Calculated properties

compound  space group  system  lab value  functional  remark  result
triclinic Mg2Ta2O7  P-1  -  -  HSE06  -  a 5.103 Å; b lattice parameter 5.265 Å; c-axis lattice parameter 5.430 Å; crystallographic density Dx 6.256 g/cc; average nearest-neighbor distance 1.920 Å; separation of the closest pair of atoms 1.866 Å
hexagonal LaZnAsN  P6_3mc  -  -  PET-OMAD-S (machine-learned potential)  without LO-TO splitting  maximum zone-center phonon frequency (no LO-TO splitting) 537 cm⁻¹
rhombohedral LuOBr  R-3m  nanosheet, 2 monolayers  -  HSE06+D3  -  computed smallest valence-to-conduction band gap at the same k-point 5.223 eV
rock-salt InN  -  -  InN (P63mc): volume = 15.39 Å³/atom (diffraction)  LDA  -  volume per atom 12 Å³/atom
tetragonal Sr4IrAu  P4/mmm  -  -  PBEsol  -  computed VBM–CBM gap 0.0 eV
trigonal TiCo2P2  P-3m1  (11-20) surface, d_slab = 3.6 Å  -  BEEF-vdW  doubtful: it includes the strain energy of another functional's geometry  specific surface energy 1.8 J/m^2
CsLaTe2  R3m  (11-20) surface, 7.0 Å film  -  HSE06  -  average nearest-neighbor distance 3.265 Å; z_max − z_min of the slab's atomic positions 5.522 Å; separation of the closest pair of atoms 3.052 Å
orthorhombic Pt3Ni4  Immm  (010) surface, d_slab = 5.4 Å  -  WC  -  net spin moment 0.6 μ_B/atom
cubic TiNi4Au  F-43m  neutral Ni vacancy (V_Ni), supercell of 24 atoms  -  r²SCAN  -  N(E) within ~0.4 eV of EF 0.820 states/eV per atom
orthorhombic HfCoGe  Pnma  (100) surface, d_slab = 16.0 Å  -  PBEsol  -  work function Φ 4.8 eV
hexagonal LaZnSi  P6_3/mmc  In on the Si site (In_Si), site fraction 1/12  -  LDA  doubtful: it includes the strain energy of another functional's geometry  substitution energy 0.9 eV
triclinic Mg2Pb5Se7  P-1  Na on the Mg site (Na_Mg), site fraction 1/4  -  SCAN+rVV10  doubtful: it includes the strain energy of another functional's geometry  substitution energy 0.7 eV
CaScPt2Ga2  P-3m1  neutral Pt-on-Ga antisite, 36-atom cell  -  HSE06  -  N(E) within ~0.4 eV of EF 0.451 states/eV per atom
trigonal LaCuGa  P31m  neutral H interstitial defect (H_i), 27-atom simulation cell, with respect to the elemental phases  -  PET-OMat-S (machine-learned potential)  -  E_form -0.5 eV
cubic spinel Zn2GeO4  Fd-3m  -  -  GAM  doubtful: it includes the strain energy of another functional's geometry  enthalpy of formation -1.3 eV atom⁻¹
rhombohedral NaGdSe2  R-3m  S on the Se site (S_Se), 25% S doping  -  TASK  -  computed largest energy gap near the Fermi level 2.624 eV; computed ε(lowest unoccupied) − ε(highest occupied) 2.624 eV